First-principles data

With DFT-PBEsol, we obtain for Cr3Se4 (R-3, rhombohedral) a volume of 17.7 Å3/atom. With DFT-PBEsol, we obtain for Ag2BiGaSe4 (C2/m, monoclinic) a volume of 21.6 Å3/atom. Calculations on LaCuInGa2 (Imm2, orthorhombic) with BEEF-vdW yield a volume of 21.5 Å3/atom. Calculations on C7H4Cl2O (P2_1, monoclinic) (+3% biaxial strain in the (001) plane) with rVV10 yield a volume of 12.5 Å3/atom. Experimentally, unstrained C7H4Cl2O (P21) has a volume of 12.56 Å³/atom (120 K, diffraction). Calculations on Ag2AlGaO4 (R-3m, rhombohedral) with DFT-r2SCAN yield a volume of 11.5 Å3/atom. With DFT-r2SCAN, we obtain for Sr2ZrTiN4 (P4mm) a volume of 15.8 Å3/atom. With DFT-r2SCAN, we obtain for In3Ga4AlP8 (Pm, monoclinic) a volume of 22.2 Å3/atom. Calculations on Ir7Hg (Fm-3m) (-0.5% biaxial strain in the (111) plane) with MS2 yield a volume of 14.5 Å3/atom. Calculations on Na2ZnSnSe4 (Fmm2, orthorhombic) with MACE-MPA-0 (machine-learned potential) yield a volume of 25.1 Å3/atom. With PET-MAD-S 1.6 (machine-learned potential), we obtain for ZrPt6Cu (P4/mmm) (at 8 GPa) a volume of 14.8 Å3/atom. Calculations on Cd5HgS3TeSe2 (Cm, monoclinic) (-0.8% biaxial strain in the (001) plane) with DFT-r2SCAN yield a volume of 28.0 Å3/atom. Calculations on ScPt2Cd (Fm-3m, cubic) with DFT-r2SCAN yield a volume of 17.4 Å3/atom.